Q: What does r²SCAN+U give for Mg7NiSi4O16 (P-1)?
A: The K0 is 135 GPa.

Task: estimate the r²SCAN result for Ta5B6 (Cmmm).
Answer: K0 306 GPa

Task: estimate the r²SCAN+rVV10 result for C10H24Cl4CuN4S2 (P-1).
Answer: K0 17 GPa

Task: estimate the r²SCAN result for K2PtH4 (P42/mnm).
Answer: K0 18 GPa

Q: What does r²SCAN give for Ca2LaNi4Ga2 (C2/m)?
A: The K0 is 75 GPa.

Task: estimate the r²SCAN result for Sr3Pt2Si4 (C2/m).
Answer: K0 78 GPa

Task: estimate the r²SCAN result for MnFeNiAl (F-43m).
Answer: K0 168 GPa

Q: What does r²SCAN give for brannerite-type zinc metavanadate?
A: The K0 is 61 GPa.
Experiment gives it a bulk modulus of 129 GPa (monoclinic ambient phase, 300 K, high-pressure synchrotron powder XRD).